First-principles data

tetragonal V5Ir3 (P-4m2) by r2SCAN => mean atomic volume 13.6 Å³ per atom
monoclinic Lu2Se3 (C2/m) by r2SCAN+rVV10 => mean atomic volume 24.3 Å³ per atom
rhombohedral U3N4S (R-3m) by r2SCAN => mean atomic volume 15.2 Å³ per atom
triclinic Sr4Ni11O25 (P-1) by r2SCAN+rVV10 => mean atomic volume 11.3 Å³ per atom
Ru3ZnP2 (P-4m2) by r2SCAN => mean atomic volume 14.2 Å³ per atom
monoclinic LiPbO(OH) (Pc) by r2SCAN+rVV10 => mean atomic volume 13.9 Å³ per atom
trigonal Li3Ni2Cr3S8 (P-3m1) by r2SCAN+rVV10 => mean atomic volume 15.0 Å³ per atom
monoclinic Y3AgSe5 (Cm) by HSEsol => mean atomic volume 26.1 Å³ per atom
hexagonal Pa2U (P6_3/mmc) by PBE => mean atomic volume 23.2 Å³ per atom
monoclinic Fe2Cl3 (Cm) by r2SCAN+U+rVV10 => mean atomic volume 21.3 Å³ per atom
orthorhombic KCo2S3 (Cmcm) by r2SCAN => mean atomic volume 22.1 Å³ per atom
Hg3WO6 (P-1) by r2SCAN+rVV10 => mean atomic volume 14.8 Å³ per atom
triclinic OH2SCl4 (P1) by r2SCAN+D3 => mean atomic volume 19.7 Å³ per atom
monoclinic Na2ZrGeSe4 (C2/c) by r2SCAN+rVV10 => mean atomic volume 23.2 Å³ per atom
hexagonal CsVI3 (P6_3/mmc) by r2SCAN+U => mean atomic volume 40.6 Å³ per atom [measured: volume 38.72 Å³/atom (diffraction)]
Fe7Sn (Im-3m) by r2SCAN => mean atomic volume 12.8 Å³ per atom
tetragonal Zr2TcH6 (I4/mmm) by PBEsol => mean atomic volume 8.1 Å³ per atom
orthorhombic RbSbO3 (Cmmm) by r2SCAN+rVV10 => mean atomic volume 13.6 Å³ per atom
orthorhombic Na4ICl3 (Cmcm) by PBE => mean atomic volume 31.4 Å³ per atom
Tl2TeS3 (Pnma) by r2SCAN+rVV10 => mean atomic volume 27.2 Å³ per atom [measured: volume 27.41 Å³/atom (293 K, diffraction)]
rhombohedral MnGeTe3 (R-3) by r2SCAN => mean atomic volume 29.7 Å³ per atom
hexagonal Hf3Mn2Si3 (P6_3/mcm) by r2SCAN => mean atomic volume 16.1 Å³ per atom
hexagonal TaV4P5 (P-6m2) by r2SCAN => mean atomic volume 13.8 Å³ per atom
Hf3GeO8 (I-42m) by r2SCAN => mean atomic volume 10.8 Å³ per atom